Simulation summary

Al1 Ga2 N3 (space group Cm) by PBE0@PBE → theoretical E_gap 4.54 eV; vs experimental value: Al1 Ga2 N3 (alloy, P63mc): band gap 4.09 eV (film, photoluminescence peak)
Al3 As1 P1 Sb1 (space group Imm2) by revPBE (remark: doubtful: it includes the strain energy of another functional's geometry) → formation enthalpy -0.39 eV per atom